DFT results

Crystal	Space group	experiment	Functional	Spin moment at the Ru site [μ_B]
RuO2	Pa-3	-	revPBE+D3	0.00
B2 RuGa	Pm-3m	-	optB86b-vdW	0.00
Ba4O10Ru3	Cmce	ordered moment = 1 μB (for Ru, roughly, the largest, on the Ru at the trimers' ends)	revPBE+D3	0.81
9R-BaRuO3	R-3m	-	MS2	0.79